| Compound | Symmetry | Case | measured | Method | Remark | Result |
|---|---|---|---|---|---|---|
| Nb4CoPt3Si4 | Pm, monoclinic | - | - | DFT (PBEsol) | - | volume 14.5 Å³ per atom |
| SrZrTeO6 | P312, trigonal | - | - | SevenNet-l3i5 (machine-learned potential) | - | bulk modulus 84 GPa |
| N | P42/mnm | - | N2 (Pa-3): optical gap = 8.5 eV (film, 6 K, VUV absorption) | B1WC | - | computed band gap 8.59 eV |
| Mo3PtB4 | Pmmm, orthorhombic | uniaxial strain ∥ [100]: +1.5% | - | optB88-vdW | - | reflectance at 589 nm 61.85 %; refractive index at 589 nm 3.269; extinction coefficient at 589 nm 4.007; refractive index at 193 nm 1.936; extinction coefficient at 193 nm 2.304 |
| Ba3As2S8 | P-3m1 | -1.5% biaxial strain in the (0001) plane | - | DFT (r2SCAN) | - | hole mass (harmonic mean over directions) 0.709 m_e; median energy of the optical transitions 6.501 eV; energy relative to the unstrained cell 3.448 meV/atom; mean in-plane stress, positive in tension -1.317 GPa |
| Be2Si2P3Bi | C2, monoclinic | - | - | DFT (PBEsol) | - | elastic Debye temperature 458.8 K; hole mass (harmonic mean over directions) 0.364 m_e |
| SrMgCoGa2 | P4/mmm, tetragonal | spin-restricted | - | DFT (PBEsol) | - | volume 20.2 Å³ per atom |
| C16H15 | P-1, triclinic | pressure: 1.5 GPa | - | optB88-vdW | - | computed band gap 1.23 eV |
| ScHf2Fe9 | R-3m, rhombohedral | - | - | DFT (PBEsol) | - | energy of formation -0.25 eV per atom |
| CaCu2GeS4 | I-42m, tetragonal | - | - | DFT (r2SCAN) | - | energy of formation -0.88 eV per atom |
| Ru3Ir2Co2 | R-3m, rhombohedral | - | - | DFT (r2SCAN) | - | energy of formation 0.13 eV per atom |
| LuScNb2Si2 | Ima2, orthorhombic | - | - | hybrid DFT (HSE06) | doubtful: it includes the strain energy of another functional's geometry | energy relative to the P4mm order -2.591 meV/atom |
| TaMoSi2C4 | P3m1, trigonal | pressure: 6 GPa | - | DFT (r2SCAN) | - | lattice constant a 3.120 Å; lattice constant c 10.95 Å; density 6.852 g/cm³; mean distance to the nearest neighbour 1.935 Å; shortest distance from Mo to its first shell of neighbours 2.007 Å; longest distance from Mo to its first shell of neighbours 2.110 Å |
| H4FeO2Br2 | C2/m | - | - | DFT (PBEsol) | - | mean distance from the Fe site to its 2 nearest neighbours 2.016 Å |
| La3Al2In4 | C2/m | - | - | DFT (PBEsol) | - | volume 25.8 Å³ per atom |
| C2N4O4Te3 | C2/c, monoclinic | - | - | r²SCAN+D3(BJ)-ATM | - | volume 17.7 Å³ per atom |